Computed values

Within HSE06, monoclinic Sr4SiGeF16 in #12 is found to have an average distance d_avg from Si to the 6 nearest atoms of 1.704 Å and an average distance d_avg from Ge to the 6 nearest atoms of 1.805 Å.
orthorhombic Fe3Ni4Pd in #65 was studied in LAK, where its net magnetic moment μ equals 1.52 μB per atom.
orthorhombic MgPbGeSnSe4 in #74 was studied in PBEsol, where its formation energy equals -0.55 eV atom⁻¹.
Within PBEsol, the (110) surface plane of monoclinic Sr2P2O7 in #12 (11.4 Å film) is found to have an E_vac − E_CBM of 1.20 eV.
The (110) surface plane of tetragonal Y5ScCu4 in #123 (4.8 Å film) was studied in PBEsol, where its D(E) averaged from about 0.2 eV below to about 0.2 eV above EF equals 1.202 states/eV per atom.
Within r2SCAN, Sc6Au5Ag in Cmmm is found to have a formation energy of -0.79 eV atom⁻¹.
Within WC, orthorhombic Ag2TlAsS4 in #23 (remark: doubtful: it includes the strain energy of another functional's geometry) is found to have a formation energy of -0.13 eV atom⁻¹.
Within HSE06, Cd incorporated on the In sublattice (CdIn) (next to 2 As and 2 P) in triclinic In2Ga4P3As3 in #1 (1 in 4) is found to have a calculated width of the largest electronic gap close to EF of 0.688 eV and a calculated energy of the lowest unoccupied state relative to the highest occupied state of 0.000 eV.
The (100) surface plane of monoclinic ordered Cd0.4Zn0.6S in #5 (17.6 Å film) was studied in PBEsol+D3(BJ), where its E_vac − E_CBM equals 4.59 eV.
Within HSE06, CsRbBr2F2 in Cmcm is found to have a compression modulus of 18 GPa.
tetragonal Nb8Ru in #139 was studied in PBEsol, where its elastic tensor component C33 equals 311.7 GPa, its elastic tensor component C44 equals 47.08 GPa, its Poisson's ratio (Voigt–Reuss–Hill average) equals 0.367, its aggregate compressional wave velocity VP equals 5.513 km s⁻¹, its polycrystalline transverse sound velocity equals 2.526 km s⁻¹ and its ΘD (elastic) equals 329.9 K.
Within DD-PBE0, a neutral V vacancy in TiV2MoO10 in P4 (28-atom cell) (remark: doubtful: differences from other cells or methods may come from unequal k-meshes, smearings or other settings) is found to have a maximum spin magnetic moment on a single atom of 0.416 μB.
Within r2SCAN, a neutral O interstitial defect (O_i) in rhombohedral Ti2SbS in #160 (52-atom cell, from the pure elements) is found to have an energy of formation of -1.91 eV.
monoclinic MgWO4 in #15 was studied in HSE06+D3, where its calculated smallest valence-to-conduction band gap at the same k-point equals 5.537 eV. Measurements on MgWO4 (P2/c) find a band gap of 4.95 eV (77 K, excitation threshold of thermally stimulated luminescence).
Within HSE06, Pt incorporated on the Au sublattice (PtAu) in tetragonal Nb3Au2 in #139 (1 in 10) is found to have a D(E) averaged from about 0.4 eV below to about 0.4 eV above EF of 0.516 states/eV per atom.
The (101) surface plane of tetragonal Fe5Pt3Pd2 in #123 (10.6 Å film) was studied in EAM (force field), where its surface energy equals 2.41 J/m2.
The (001) surface of orthorhombic CsO4I in Pnma (14.4 Å film) was studied in WC, where its E_vac − E_VBM equals 6.94 eV.
Within r2SCAN, the (010) surface plane of orthorhombic ordered Cd0.5Hg0.5S in #26 (7.2 Å film) is found to have an E_vac − E_CBM of 4.70 eV.
W incorporated on the Al sublattice (WAl) (4-fold site) in θ-Al2O3 (1 in 12) was studied in OFR2, where its calculated width of the largest electronic gap close to EF equals 2.192 eV and its calculated energy of the lowest unoccupied state relative to the highest occupied state equals 0.769 eV. Measurements on undoped Al2O3 (θ, C2/m) find a band gap of 7.4 eV.
A neutral As monovacancy (VAs) (next to 1 B) in monoclinic Al3B2As5 in #8 (30-atom cell) was studied in r2SCAN, where its maximum host-atom displacement Δr_max equals 0.512 Å.
An isolated sheet of monoclinic SbNbSe4 in #12 (2 layers) was studied in rev-vdW-DF2, where its work function equals 5.48 eV.
Within PBEsol, a neutral Fe-on-Nb antisite defect (FeNb) in tetragonal Ba2FeNbO6 in #123 (40-atom cell) (remark: not the ground state) is found to have a D(E) averaged from about 0.4 eV below to about 0.4 eV above EF of 0.236 states/eV per atom, a near-EF spin polarization of -55.32 %, a M_tot per cell of 18.74 μB and a maximum spin magnetic moment on a single atom of 3.525 μB.
A neutral N interstitial (N_i) in monoclinic Ti4VCrN6 in #12 (24-atom cell) was studied in HSE06, where its D(E) averaged from about 0.4 eV below to about 0.4 eV above EF equals 0.241 states/eV per atom, its near-EF spin polarization equals -14.35 %, its M_tot per cell equals 7.721 μB and its maximum spin magnetic moment on a single atom equals 2.276 μB.
Within PBEsol, a (100)-oriented film of VW (about 8 Å thick, with Ta for the outermost V) is found to have a calculated band gap of 0.00 eV.